Computed values

hybrid DFT (HSE06) gives triclinic BiTeOF7 [P-1] an atomic volume of 18.6 A^3/atom.
DFT (r2SCAN) predicts that rhombohedral Bi2O3 [R3] has an atomic volume of 16.9 A^3/atom. Experimentally, Bi2O3 (P-421c) has a volume of 16.91 Å³/atom (diffraction).
hybrid DFT (HSE06) gives tetragonal Mg3ZnO4 [I4/mmm] a computed direct gap Eg^dir of 5.47 eV.
DFT (r2SCAN) predicts that cubic Ca6In2O [Fm-3m] has an elongation of the Wulff polyhedron of 1, a flatness of the Wulff construction of 1, a mean surface energy of the equilibrium morphology of 0.71 J/m2, a formation energy of a 5 nm nanoparticle of -0.859 eV/atom and a particle sphericity from the Wulff construction of 0.98.
DFT (r2SCAN) gives trigonal Y2Co3Si6 [P-3m1] a smallest unscreened plasma frequency for any polarisation direction of 2.09 eV, a maximum plasma frequency over all directions of 4.02 eV, a plasma frequency ωp along a of 4.02 eV, a plasma frequency ωp along b of 4.02 eV, a c-axis plasma frequency of 2.09 eV and a root-mean-square band velocity at EF of 4.77 10⁵ m/s.
DFT (r2SCAN) predicts that Ti3TcRh2 [P4/mmm] has a modulus of rigidity (G) of 78 GPa and an elastic modulus (E) of 209 GPa.
DFT (r2SCAN) gives orthorhombic FeCo2As3 [Pnma] a computed energy gap of 0.00 eV.
r2SCAN+U with 1.5 eV on Mo gives a (0001)-oriented surface of rhombohedral Mo17O24 [R-3] (on: cation, u: Mo 1.5) an adsorption energy for CO bound to a cationic metal or metalloid centre of -1.76 eV, an adsorption energy for H2O bound to a cationic metal or metalloid centre of -1.55 eV and an adsorption energy difference (CO minus H2O) at a metal or metalloid cation site of -0.22 eV.
DFT (r2SCAN) gives monoclinic Sr5Ir16O32 [Cm] a formation energy from the elements of -1.13 eV/atom.
r2SCAN+U gives orthorhombic Tl2W3O12 [Pbcn] (remark: the crystal is unstable) an O2 release energy of -1.03 eV per molecule.
DFT (r2SCAN) predicts that monoclinic K16Mo7O29 [Pm] has a computed energy gap of 2.02 eV.
DFT (PBEsol) predicts that a (0001)-oriented surface of trigonal Hf5Ta2C6O2 [P-3m1] has a surface energy γ of 0.01 J/m2.
r2SCAN+rVV10 predicts that Sr5Y2O8 [Cmcm] has a ρ_calc of 5.17 g/cm³, a formation energy with respect to competing phases of 53 meV per atom and a cohesive energy of 6.04 eV/atom.
hybrid DFT (HSE06) gives tetragonal Mg2PtO4 [I-42d] a computed energy gap of 3.80 eV.
DFT (r2SCAN) predicts that wurtz-stannite Li2CdSnS4 has a computed energy gap of 2.47 eV. Experimentally, Li2CdSnS4 (Pmn21) has a band gap of 3.26 eV (orthorhombic).
r2SCAN+rVV10 predicts that Ba7Ag8C32 [Pmmm] has an atomic volume of 16.8 A^3/atom.